With GFN1-xTB (tight binding), we obtain for β-silicon nitride (+1.5% strain along the [0001] axis, no transverse cell relaxation) a hole effective mass (harmonic mean over directions) of 1.686 mₑ, a strain-induced change in total energy of 2.933 meV per atom and a uniaxial stress (+ tensile, − compressive) of 5.457 GPa. Calculations on Mn6IrNi (P-6m2) with MACE-MPA-0 (machine-learned potential) yield a C44 of 70.74 GPa, a Hill-averaged Poisson ratio of 0.226, a speed of sound (longitudinal, polycrystalline) of 5.249 km/s, a polycrystalline shear wave velocity of 3.123 km/s and a θ_D from elastic constants of 455.4 K. Calculations on rutile-type silica (uniaxial [110] strain of +2.4%) with PBEsol yield a strain-induced change in total energy of 7.364 meV per atom and a uniaxial stress (+ tensile, − compressive) of 12.02 GPa. Calculations on a sheet of germanium monosulfide (keeping the GeSe lattice) with vdW-DF-C09 yield an ionisation energy of 5.3 eV. With revPBE, we obtain for Co3PdFe3 (R3) a net magnetic moment μ of 1.9 μB/atom. With revPBE, we obtain for GaAl2 (I4/mmm) an average DOS within approximately ±0.2 eV of the Fermi level of 0.424 states/eV per atom. Calculations on GeHf3O8 (P2/m) with PBE yield a mean atomic volume of 12 Å³ per atom. With LDA, we obtain for tantalum phosphide (P-6m2) (under an applied pressure of 2.5 GPa) an average DOS within approximately ±0.2 eV of the Fermi level of 0.145 states/eV per atom. With LDA, we obtain for Rb2SnF6 (Fm-3m) a calculated minimum direct band gap of 5.459 eV. With r²SCAN, we obtain for NbCo2Ni (P4/mmm) an average DOS within approximately ±0.2 eV of the Fermi level of 0.325 states/eV per atom, a ⟨v_F⟩ of 3.623 10⁵ m/s, a spin polarization P close to the Fermi level of -78.63 % and a maximum spin magnetic moment on a single atom of 0.650 Bohr magnetons. Calculations on Sr2HgOsO6 (Fm-3m) with PBEsol yield a net magnetic moment μ of 0.2 μB/atom. Calculations on MgFeO2 (R-3m) (+0.8% biaxial strain in the (0001) plane) with PBEsol yield a unit-cell parameter a of 2.978 Å, a c of 14.93 Å, a D_calc of 4.872 g/cm³, a nearest-neighbor distance averaged over all atoms of 2.105 Å, a shortest bond length from Mg to its first coordination sphere of 2.087 Å and a longest Mg–X distance (X = first-shell neighbor) of 2.087 Å. With PBEsol, we obtain for a sheet of W2S3Se (uniaxially strained in-plane by +1%, normal to a shortest lattice vector) (remark: doubtful) an electron affinity χ of 3.6 eV. Calculations on cubic perovskite SnTiO3 with PBE yield a formation enthalpy of -2.2 eV/atom. Calculations on HfVTi2Si4 (Pmm2) with PET-OMat-S (machine-learned potential) yield a lowest optical-branch frequency at the BZ center (negative for an imaginary mode) of 66.43 1/cm. Calculations on PtCuAl2 (P2/m) (+3% biaxial strain in the (001) plane) with EAM (force field) (remark: doubtful: it relaxed to a cell whose proportions differ from the given one's by over 8%) yield a strain-induced change in total energy of 18.46 meV per atom and a mean in-plane stress (negative in compression) of 6.437 GPa. With TPSS, we obtain for KScHf2O6 (Amm2) (keeping the KScTi2O6 lattice) a calculated minimum direct band gap of 4.090 eV. With PBEsol, we obtain for LiFeF4 (I41/amd) (remark: not the ground state) a maximum spin magnetic moment on a single atom of 4.109 Bohr magnetons. In the lab, Cu2O (Pn-3m) shows a band gap of 2.2 eV (direct). Calculations on cuprite (copper(I) oxide) with r2SCAN+D4 yield a calculated minimum direct band gap of 0.792 eV. Calculations on MgTi2O4 (Fd-3m) (+2% biaxial strain in the (001) plane) with r²SCAN yield a mean atomic volume of 11 Å³ per atom. With PBE, we obtain for aluminum niobate (Cmmm) (remark: without LO-TO splitting) a maximum zone-center phonon frequency (no LO-TO splitting) of 799 1/cm. As measured, BiPO4 (P21/c) at ambient pressure has a band gap of 3.87 eV (powder, diffuse reflectance). With HSE06@PBE, we obtain for bismuth phosphate (Cmcm) (under an applied pressure of 3 GPa) a calculated electronic band gap of 5.2 eV. Calculations on CdI2-type magnesium chloride (under biaxial strain of +1.5% in the (0001) plane) with r2SCAN+D3(BJ) yield a hole effective mass (harmonic mean over directions) of 1.310 mₑ, a strain-induced change in total energy of 2.770 meV per atom and a mean in-plane stress (negative in compression) of 1.311 GPa. With MACE-MPA-0 (machine-learned potential), we obtain for Ag6InSn (P4/mmm) (remark: without LO-TO splitting) a maximum zone-center phonon frequency (no LO-TO splitting) of 126 1/cm.